First-principles data

trigonal Te (P3121), -2% uniaxial strain along [11-20] by PBE+D3(BJ) → volume 31.7 Å³ per atom [experiment: unstrained Te (P3121): volume 33.94 Å³/atom (diffraction)]
half-Heusler TbNiSb by GGA-PBEsol → net moment 2.00 μB per atom
Zr3GeO8 (Immm, #71), -2% axial strain in the [010] direction by GGA-PBE → lattice constant a 6.426 Å, lattice constant b 6.652 Å, lattice constant c 6.781 Å, density 5.434 g/cm³, mean distance to the nearest neighbour 1.996 Å, shortest distance from Zr to its first shell of neighbours 2.051 Å
ordered Ba0.5Sr0.5TiO3 (Fm-3m, #225), -3% axial strain in the [111] direction by SCAN → calculated band gap 2.07 eV [experiment: Ba0.5Sr0.5TiO3 (alloy, Pm-3m): optical gap 3.96 eV (film)]
ZrMoO5 (Pm, #6), (010) plane strained biaxially by -0.5% by CHGNet 0.3.0+D3(BJ) (machine-learned potential) → volume 13.8 Å³ per atom
HfTi3Si4 (Pm), +3% biaxial strain in the (001) plane by PET-MAD-S 1.6 (machine-learned potential) → energy relative to the unstrained cell 22.58 meV/atom, mean in-plane stress, positive in tension 7.558 GPa
Zr2Se3S, sheet, -1.5% biaxial strain in its plane by GFN1-xTB (tight binding) (remark: doubtful) → mean electron mass 1.06 electron masses
Al3B3N5As (Amm2, #38) by r²SCAN → volume 11.5 Å³ per atom